Computed values

## KC₂PO₄N₄H₆ [Fdd2], (011) face
r²SCAN results
surface energy per unit area: 0.32 J m-2

## Pt₄Ni₂₀Ge₂₂BAs [P1]
r²SCAN results
cell volume per atom: 13.7 Å3/atom

## WLi₂O₄ [Fd-3m]
r²SCAN results
self-trapped hole (STH) binding energy: 0.62 eV
depth of the hole polaron level: 2.03 eV

## SnFe₃ [Pm-3m]
r²SCAN results
maximum magnetic moment on an individual atom: 2.81 Bohr magnetons
magnetization: 1.65 T
abs(P(EF)): 14 %
lab value: SnFe3 (P63/mmc): ordered moment = 2.2 μB (for Fe, saturation magnetisation), saturation magnetisation = 1.48 T (300 K)

## W₂AlLiN₄ [Pnnm], (100) face
r²SCAN results
work function φ: 3.37 eV

## Ti₂Ni₅Mg₁₂O₂₁ [C2]
r²SCAN results
remark: the magnetic order is undecided
net spin moment: 0.05 μB/atom

## Ta₄CN₃ [P6₃/mmc], (20-23) face
GGA-PBEsol results
surface energy per unit area: 3.09 J m-2

## HfOS [P4/nmm]
HSE results
calculated band gap Eg: 1.99 eV

## PbPd₆Mn₃ [P4/mmm], (001) face
r²SCAN results
H₂S adsorption energy ΔE_ads in the molecular state from r2SCAN: -0.55 eV

## TlCd₃Zr₃LiB₄ [P3m1]
r²SCAN results
shear elastic modulus: 53 GPa
Young's modulus E: 132 GPa

## Os₂Mn [P2/m]
r²SCAN results
ΔHf: -0.03 eV atom⁻¹

## Ta2IrC2 [I4/mmm]
GGA-PBEsol results
cell volume per atom: 11.8 Å3/atom

## LuRhO3 [R-3], (01-12) surface, on: cation
r²SCAN results
remark: with the H2O split
adsorption energy for H₂O bound to a cationic metal or metalloid centre: -1.54 eV
adsorption energy difference (H₂O minus NH₃) at a metal or metalloid cation site: 0.08 eV

## Hf₃KN₄ [R-3m], (0001) face
r²SCAN results
work function φ: 2.58 eV

## Ni3Sb [Pmmn]
r²SCAN results
B0: 189 GPa

## Co₄GdCsSi₄ [P4/mmm]
r²SCAN results
ΔHf: -0.37 eV atom⁻¹

## Ga₂Ti₃N₂ [P6₃/mmc], (0001) face
r²SCAN results
surface energy per unit area: 1.19 J m-2

## chalcopyrite GaInP₂
r²SCAN results
ΔHf: -0.44 eV atom⁻¹

## Ga₂Zn₆Ni₅ [I-43m]
r²SCAN results
cell volume per atom: 12.3 Å3/atom

## Gd25Rh53 [P-3m1]
r²SCAN results
cell volume per atom: 17.7 Å3/atom

## NiYSi₃ [Cmmm], (131) face
r²SCAN results
remark: on (131), next to Ni, Si and Y
DFT-r2SCAN energy of side-by-side H₂ dissociation products: -0.58 eV

## Rh₂NiTi [P6₃/mmc]
r²SCAN results
B0: 231 GPa

## TiPb₁₅O₁₇ [Pmm2]
r²SCAN+rVV10 results
ΔHf: -1.47 eV atom⁻¹

## Al₂YLuO₆ [Pmn2₁]
HSE results
ΔHf: -3.45 eV atom⁻¹

## SrGeTe₂ [R-3m]
r²SCAN+rVV10 results
ρ_calc: 5.42 g/cm^3
formation energy with respect to competing phases: 125 meV atom⁻¹
E_coh per atom: 3.68 eV atom⁻¹

## SrBaGe₂ [Pmmn]
r²SCAN results
shear elastic modulus: 24 GPa
Young's modulus E: 59 GPa

## Ge [P2/m]
r²SCAN+rVV10 results
ΔHf: 0.05 eV atom⁻¹

## Mo₃AgKO₁₀ [Pnma]
r²SCAN+U results
ρ_calc: 4.66 g/cm^3
formation energy with respect to competing phases: 30 meV atom⁻¹

## TiTaS4 [Pmc21]
rev-vdW-DF2 results
cell volume per atom: 19.4 Å3/atom

## AgReO3 [Pn-3], (110) surface
r²SCAN results
remark: perhaps lowered by a distortion
surface energy per unit area: 0.68 J m-2

## 2H-TaSe2 [P63/mmc]
r²SCAN results
net spin moment: 0.00 μB/atom

## BiSr₂BaIBr₂ [P4/mmm]
HSE results
net spin moment: 0.00 μB/atom